GGA-PBEsol predicts that Pd2AgZn6 (space group P-62m, No. 189) (remark: without LO-TO splitting) has a top zone-centre optical mode of 204 1/cm.
r²SCAN+D3(BJ) predicts that CuC4NH3I (space group P-1, No. 2) has a formation energy from the elements of -0.11 eV atom⁻¹.
r²SCAN gives a (100) slab of Ba2ThS6 (space group P4_2/nmc, No. 137) (5.5-Å-thick slab) a calculated energy band gap of 2.13 eV. Measurements on bulk Ba2ThS6 (P42/nmc) find a band gap of 2.46 eV (optical measurement).
r²SCAN gives kesterite BeCu2SnSe4 a calculated largest energy gap near the Fermi level of 0.493 eV and a calculated ε(lowest unoccupied) − ε(highest occupied) of 0.493 eV.
r²SCAN gives Y6RuSb2 (space group P-62m) a lattice constant a of 8.222 Å, a lattice parameter c of 4.204 Å, a ρ of 5.924 g/cm³, a mean nearest-neighbour distance of 3.080 Å and a shortest nearest-neighbor distance of 2.864 Å.
optB88-vdW predicts that a (100) slab of Tl2HgSnTe4 (space group I-42m, No. 121) (16.8-Å-thick slab) has a VBM depth below vacuum of 5.30 eV.
optB86b-vdW predicts that the (11-20) surface of InAl3As2Sb2 (space group R3m) (10.6 Å film) has a VBM depth below vacuum of 5.07 eV.
PET-OMat-S (machine-learned potential) predicts that a (311) slab of L12 TiPd3 (space group Pm-3m, No. 221) (7.0-Å-thick slab) has a surface formation energy of 1.79 J m-2.
GGA-PBEsol predicts that AuHgS (space group C2/m, No. 12) has a mean atomic volume of 23.7 Å^3/atom.
r²SCAN+rVV10 predicts that a neutral Mo vacancy (V_Mo) in MoCoP (space group Pnma, No. 62) (24 atoms per supercell) has a D(E) averaged from about 0.4 eV below to about 0.4 eV above EF of 0.671 states/eV per atom.
r²SCAN predicts that In on the Si site (In_Si) in LaPdGa2Si (space group C2, No. 5) (substitution level 1/5) has a D(E) averaged from about 0.4 eV below to about 0.4 eV above EF of 0.299 states/eV per atom.
OFR2 gives a (100) slab of Pd4AuSn (space group C2/m, No. 12) (16.7-Å-thick slab) a D(E) averaged from about 0.2 eV below to about 0.2 eV above EF of 0.480 states/eV per atom.